{"compound": "CeSm2Ru2", "space_group": "#15", "system": "(2 0 -1) facet", "method": "DFT-r2SCAN", "surface formation energy [J/m^2]": 0.98}
{"compound": "indium (In)", "space_group": "#63", "system": "spin-paired calculation", "method": "DFT-r2SCAN", "volume [Å³/atom]": 26.9, "observed": "In (I4/mmm): volume 26.14 Å³/atom (diffraction)"}
{"compound": "Ba3Ru2O9", "space_group": "#167", "method": "DFT-r2SCAN", "crystal density [g/cm^3]": 6.26, "decomposition energy (negative if stable) [meV atom⁻¹]": -18, "cohesive energy Ec [eV atom⁻¹]": 5.20}
{"compound": "Sc4B", "space_group": "#166", "method": "DFT-r2SCAN", "remark": "the magnetic order is undecided", "magnetization M [μB per atom]": 0.02}